Computed values

ordered In0.4Ga0.2Al0.4P (R3m, No. 160), +1.2% axial strain in the [1-100] direction | DFT (PBEsol) (remark: doubtful) | static k value: 12
ordered Hf0.25Ti0.75O2 (P2, No. 3), -1% axial strain in the [001] direction | GFN1-xTB (tight binding) | strain energy: 0.566 meV per atom | uniaxial stress σ (positive in tension): -1.927 GPa
Bi2FeAlO6 (R3), -1.2% uniaxial strain along [1-100] | DFT (PBE) (remark: not the ground state) | unit cell dimension c: 13.90 angstrom | ρ_calc: 8.058 g/cc | ⟨d_NN⟩: 2.003 angstrom | shortest Bi nearest-neighbour distance: 2.275 angstrom | d_max from Bi to its first coordination shell: 2.545 angstrom | average Poisson strain: 0.473 %
MnPdF4 (Cmmm), spins alternating (010) planes | DFT (PBEsol) | electronic density of states near the Fermi level (within about 0.4 eV): 0.551 states/eV per atom | maximum spin magnetic moment on a single atom: 3.496 Bohr magnetons
FeCo2Ni4Cu (Pmm2, No. 25) | DFT (PBE) | electronic density of states near the Fermi level (within about 0.2 eV): 0.912 states/eV per atom | spin polarisation near the Fermi level: -65.25 % | maximum spin magnetic moment on a single atom: 2.685 Bohr magnetons
VAl3 (I4/mmm, No. 139), constrained to the TaAl3 lattice | DFT (PBE) | electronic density of states near the Fermi level (within about 0.2 eV): 0.237 states/eV per atom | ⟨v_F⟩: 2.040 10⁵ m/s
Au2PbPSb (Amm2, No. 38) | DFT (r2SCAN) | electronic density of states near the Fermi level (within about 0.2 eV): 0.383 states/eV per atom
cubic BaTiO3 | AM05 | V/N: 13 Å3/atom; vs measured: volume 13.61 Å³/atom (diffraction)